First-principles data

formula	space group	case	method	remark	result	experimental value
Sc2SeTe2	-	freestanding sheet, +3% uniaxial strain in its plane, at right angles to a shortest lattice vector, other dimensions held	DFT-HSE06	-	theoretical E_g 1.52 eV	-
AgP2	P21/c	-	PW91	-	lowest Γ-point phonon frequency excluding acoustic modes (imaginary reported as negative) 56.56 cm^-1	-
IrNiSi	F-43m	-	DFT-PBE	-	density of states within about 0.2 eV of the Fermi energy 0.879 states/eV per atom; average v_F 3.429 10⁵ m/s	-
Al3As2Sb	Imm2	-	PET-MAD-S 1.6+D3(BJ) (machine-learned potential)	-	cell volume per atom 24.6 A^3/atom	-
HgPSe2S	-	freestanding sheet	DFT-PBEsol	-	E_vac − E_VBM 5.80 eV	-
ScTiInC	P-6m2	+5.4% shear strain between [0001] and [11-20]	DFT-PBEsol	-	density of states within about 0.2 eV of the Fermi energy 0.612 states/eV per atom; ΔE vs. the undeformed cell 8.152 meV/atom; tangential stress 2.682 GPa	-
W2AlC	P63/mmc	-	DFT-r2SCAN	-	cell volume per atom 13.2 A^3/atom	-
ordered In0.25Ga0.75Se	P3m1	-	r2SCAN+rVV10	-	electron effective mass 0.13 m₀	-
Sr2PtPd3As4	Cm	+2.4% biaxial strain in the (001) plane	DFT-PBE	-	maximum first-shell Pt–neighbour separation r_max 2.599 Å; relative change in the (001) interplanar spacing -1.903 %	-
Y4AsO4Cl	P2/m	-1% uniaxial strain along [010]	DFT-r2SCAN	-	maximum first-shell Y–neighbour separation r_max 2.340 Å; average strain perpendicular to the loading direction 0.283 %	-
WSSe	-	sheet	DFT-PBE	-	theoretical smallest valence-to-conduction band gap at the same k-point 1.697 eV	-
LiCu3	I4/mmm	-	PET-OMAD-S (machine-learned potential)	-	cell volume per atom 11.4 A^3/atom	-
W3GeSi5	Cm	-	DFT-PBEsol	-	density of states within about 0.2 eV of the Fermi energy 0.105 states/eV per atom	-
Re2TeMoO12	P4mm	-	PBE+U	doubtful	density of states within about 0.4 eV of the Fermi energy 0.128 states/eV per atom	-
Li2TiO3	C2/c	-2.4% biaxial strain in the (001) plane	DFT-PBE	-	maximum first-shell O–neighbour separation r_max 2.246 Å; relative change in the (001) interplanar spacing 0.941 %	-
ordered YIn0.5Ga0.5O3	P-6m2	at 16 GPa	DFT-PBE	-	cell volume per atom 12.5 A^3/atom	-
Ti2Sn3O10	Cmmm	-	MACE-MPA-0 (machine-learned potential)	-	θ_D from elastic constants 576.9 K	-
MnVP2	Pmn21	-	DFT-r2SCAN	-	density of states within about 0.2 eV of the Fermi energy 0.656 states/eV per atom	-
R8 Ge	-	-	DFT-PBEsol	-	density of states within about 0.2 eV of the Fermi energy 0.133 states/eV per atom; ΔE (vs. P63/mmc phase) 105.8 meV/atom	-
Fe2Co3Ni	Cm	+2.25% biaxial strain in the (100) plane	DFT-PBE	-	cell volume per atom 11.6 A^3/atom	-
ordered InHf0.5Zr0.5Si	P-3m1	at 4 GPa	DFT-PBE	-	density of states within about 0.2 eV of the Fermi energy 0.694 states/eV per atom	-
WSiC2	Cm	-2.4% biaxial strain in the (001) plane	SCAN	-	density of states within about 0.4 eV of the Fermi energy 0.306 states/eV per atom	-
half-Heusler MnPdSb	F-43m	no spin	SCAN	-	theoretical E_g 0.00 eV	-
quartz (SiO2)	P3221	-1% biaxial strain in the (0001) plane	PET-OMAD-S (machine-learned potential)	-	cell volume per atom 12.7 A^3/atom	unstrained SiO2 (P3121): volume 12.56 Å³/atom (diffraction)
B4N3P	R-3m	+4.5% shear strain between [1-100] and [11-20]	r2SCAN+D3(BJ)	-	average nearest-neighbor distance 1.499 Å; shortest center-to-vertex distance in the B coordination polyhedron 1.438 Å; maximum first-shell B–neighbour separation r_max 1.509 Å	-
InGa3Al2P6	P3m1	-	DFT-PBEsol	-	cell volume per atom 21.0 A^3/atom	-
ordered CdSe0.2Te0.8	R3m	-	DFT-PBE	-	formation energy from the elements -0.49 eV atom⁻¹	-
VS2	-	sheet, on the lattice of VSe2	DFT (LDA)	doubtful	density of states within about 0.2 eV of the Fermi energy 0.968 states/eV per atom	-
beta-Y2Si2O7	C2/m	-	DFT-PBEsol	-	shortest center-to-vertex distance in the O coordination polyhedron 1.633 Å; maximum first-shell O–neighbour separation r_max 1.642 Å	-
Ti2CrSi6	C222	-	DFT-PBEsol	-	crystallographic density D_x 4.467 g/cm³; average nearest-neighbor distance 2.486 Å; lattice parameter a 4.588 Å; lattice parameter b 8.010 Å; c lattice constant 6.397 Å; mean bond length between the Ti site and its 10 nearest neighbours 2.612 Å	-
Zr3NbC4	R-3m	-0.5% biaxial strain in the (0001) plane	DFT-PBE	-	cell volume per atom 12.5 A^3/atom	-
WTi2VO8	Pmmm	-	WC	-	density of states within about 0.4 eV of the Fermi energy 0.497 states/eV per atom; spin polarization near E_F 49.91 %; maximum local spin moment 1.157 Bohr magnetons	-